Simulation summary

| compound | symmetry | case | method | calculated widest DOS gap near the Fermi level EF [eV] | calculated electronic gap between occupied and empty levels [eV] | experimental value |
|---|---|---|---|---|---|---|
| Ga4NP2As | Pm | point defect V_P[0] (site 1 of 2), 32 atoms per supercell | HSE06 | 0.399 | 0.000 | - |
| Lu2Si2O7 | P2_1/m | - | HISS | 7.831 | 7.831 | Lu2Si2O7 (C2/m): optical gap = 7.15 eV (10 K, exciton peak in synchrotron VUV luminescence excitation) |